Calculated properties

Task: estimate the PBE result for ordered Sn0.25Si0.25Ge0.5 (P3m1, no. 156) (P3m1 order with 17% unlike pairs).
Answer: formation energy from the elements 0.09 eV atom⁻¹

Q: What does BLYP give for VLi3S4 (P-43m, no. 215)?
A: The formation energy from the elements is -1.34 eV atom⁻¹.

Task: estimate the SevenNet-0+D3(BJ) (machine-learned potential) result for ordered AlP0.2As0.8 (R3m, no. 160).
Answer: formation energy from the elements -0.46 eV atom⁻¹

Task: estimate the PBEsol result for CdPbSeTe (R3m, no. 160).
Answer: formation energy from the elements -0.40 eV atom⁻¹

Q: What does SevenNet-l3i5 (machine-learned potential) give for ordered Si0.375Ge0.625 (P3m1, no. 156)?
A: The formation energy from the elements is 0.02 eV atom⁻¹.

Q: What does PBE give for Ti2SrBaO6 (P4/mmm, no. 123) (remark: doubtful: it includes the strain energy of another functional's geometry)?
A: The formation energy from the elements is -3.10 eV atom⁻¹.

Task: estimate the PBE result for CoNiGeSi (P21).
Answer: formation energy from the elements -0.33 eV atom⁻¹

Task: estimate the LAK result for ordered Sn0.5Ge0.5 (P6_3/mmc, no. 194).
Answer: formation energy from the elements 0.43 eV atom⁻¹

Task: estimate the SevenNet-l3i5+D3(BJ) (machine-learned potential) result for AlY2Sc3N6 (Cm, no. 8).
Answer: formation energy from the elements -1.78 eV atom⁻¹

As measured, HfC (Fm-3m) has a formation enthalpy of -208 kJ/mol (298 K).
Task: estimate the PBE result for HfC (P63mc).
Answer: formation energy from the elements -0.46 eV atom⁻¹

Task: estimate the PW91 result for Sr4GeSeTe4 (R3m, no. 160).
Answer: formation energy from the elements -1.54 eV atom⁻¹

Q: What does PET-OMAD-S (machine-learned potential) give for GaAlN2 (Cm)?
A: The formation energy from the elements is -1.05 eV atom⁻¹.